DFT results

In the lab, ZnSO4 (Pnma) shows a volume of 11.48 Å³/atom (diffraction).
Q: What does DFT-r2SCAN give for ZnSO4 [P-421c] (no spin)?
A: The volume per atom is 18.3 Å3/atom.

Task: estimate the r2SCAN+rVV10 result for GeNF [#45].
Answer: D_calc 4.20 g/cm3, formation energy with respect to competing phases 34 meV/atom and atomization energy per atom 4.45 eV atom⁻¹

Q: What does DFT-HSE06 give for BaH(BH4) [#59]?
A: The calculated E_gap is 4.25 eV.

Q: What does DFT-r2SCAN give for SrTi2SnO6 [R3m]?
A: The formation energy from the elements is -2.94 eV atom⁻¹.

Task: estimate the DFT-PBE result for Np3Zr3Ru4Pb2 [#123].
Answer: magnetization M 0.21 μ_B/atom

Task: estimate the PBEsol+DMFT at 600 K with U = 7 eV result for Cs2NaCrCl6 [Fm-3m] (u: 7.0, double counting: following, kelvin: 600).
Answer: magnetic-ion character at the poorer band edge in DMFT, set to 0 if gapless or if a wide band determines the gap 68 %

Task: estimate the DFT-PBE result for TbPdCu4 [#216].
Answer: volume per atom 14.9 Å3/atom

Q: What does r2SCAN+U give for MnFeO2(OH)2 [Fdd2]?
A: The formation energy from the elements is -1.56 eV atom⁻¹.